Computed values

| crystal | symmetry | system | experiment | method | remark | result |
|---|---|---|---|---|---|---|
| Rh2CoAl3 | P4/mmm | - | - | PET-OMat-S (machine-learned potential) | - | elastic constant C44 113.9 GPa; Poisson's ratio (Hill average) 0.271; longitudinal speed of sound in a polycrystal 6.516 km/s; transverse speed of sound in a polycrystal 3.651 km/s; elastic Debye temperature 515.8 K |
| rock-salt CaO | - | under +5.4% shear between [110] and [001] | unstrained CaO (Fm-3m): highest zone-centre phonon 311 cm⁻¹ | PBEsol | without LO-TO splitting | highest zone-center phonon frequency 274 cm-1 |
| Ga₂Ni₄TiY | P6̄m2 | - | - | HSE06 | - | volume 14.6 Å³/atom |
| InAl2P3 | Imm2 | +1.2% biaxial strain in the (001) plane | - | PBEsol | - | volume 22.1 Å³/atom |
| CaSb₂TiO₆ | R3 | - | - | PBEsol | doubtful | mean electron effective mass 2.73 m_e |
| ordered Al₀.₅Ga₁.₅SiO₅ | Pnn2 | - | - | HSE06 | doubtful: it includes the strain energy of another functional's geometry | energy of mixing from Al2SiO5 and Ga2SiO5 in the Pnnm structure 3.823 meV/atom |
| Pd2Si3 | P63/mmc | - | - | LDA | - | volume 15.4 Å³/atom |
| WP | I4₁md | - | WP (Pnma): band gap 0 eV (a metal, no gap) | BEEF-vdW | - | computed band gap 0.00 eV |
| AlInBP₃ | Cm | +2.4% uniaxial strain parallel to [010] | - | HSE06 | - | computed band gap 1.28 eV |
| SnAgBa | P4/nmm | - | - | WC | - | density of states within about 0.2 eV of the Fermi level 0.695 states/eV per atom |
| CdAg₂GeTe₂Se₂ | C2 | +1.5% equibiaxial strain in (100) | - | PBEsol | - | lowest optical phonon at the zone centre (negative if imaginary) 27.61 cm⁻¹ |
| LaSe2 | Immm | +2.25% biaxial strain in the (010) plane | - | BLYP | - | energy relative to the unstrained cell 6.705 meV/atom; mean in-plane stress, positive in tension 1.430 GPa |
| ordered Mg₀.₅Cd₀.₅GeP₁.₅As₀.₅ | P1 | +4.5% uniaxial strain parallel to [010] | - | PBEsol | - | computed smallest direct gap 0.866 eV |
| In₂MgGeO₆ | R3 | - | - | r2SCAN | - | hole mass (harmonic mean over directions) 1.962 m_e |
| GaY₃N | Pm3̄m | - | - | HSE06 | doubtful: it includes the strain energy of another functional's geometry | formation energy -1.10 eV/atom |
| AlCo₂Ta | P4/mmm | - | - | HSE06 | - | density of states within about 0.2 eV of the Fermi level 0.479 states/eV per atom; mean Fermi velocity 5.639 10⁵ m/s; shear modulus (Hill average) 104.7 GPa; Young's modulus (Hill average) 271.6 GPa; elastic constant C11 333.4 GPa; elastic constant C12 193.9 GPa |
| ordered CuGe₂Sb₀.₅As₂.₅ | Cm | - | - | PET-OMat-S (machine-learned potential) | - | transverse speed of sound in a polycrystal 2.153 km/s; elastic Debye temperature 249.0 K |
| CsKH2O2 | P1 | - | - | r2SCAN | - | static dielectric constant 8.4 |
| GeSb₂S₄ | R3̄m | - | - | mBEEF | - | computed band gap 0.75 eV |
| InLiCs₂F₆ | P3̄m1 | - | - | optB88-vdW | without LO-TO splitting | highest zone-center phonon frequency 531 cm-1 |
| ordered Sr₀.₅Ca₀.₅AuAl | P3̄m1 | - | - | r2SCAN | - | density 6.736 g/cm³; mean distance to the nearest neighbour 2.855 Å; lattice constant a 4.567 Å; lattice constant c 7.855 Å; mean distance from the Al site to its 3 nearest neighbours 2.637 Å |
| Au₂ScHgSi₂ | Amm2 | - | - | PBEsol | - | density of states within about 0.4 eV of the Fermi level 0.288 states/eV per atom |
| Zr₃SnSTe₇ | P3m1 | -2.4% equibiaxial strain in (0001) | - | r²SCAN+rVV10 | - | density of states within about 0.4 eV of the Fermi level 0.300 states/eV per atom; energy relative to the unstrained cell 11.85 meV/atom; mean in-plane stress, positive in tension -2.535 GPa |
| HfZr2Ni3 | P4/mmm | - | - | r2SCAN | - | lattice constant a 3.186 Å; lattice constant c 9.523 Å; density 9.223 g/cm³; mean distance to the nearest neighbour 2.729 Å; mean distance from Ni to its 8 nearest neighbours 2.757 Å |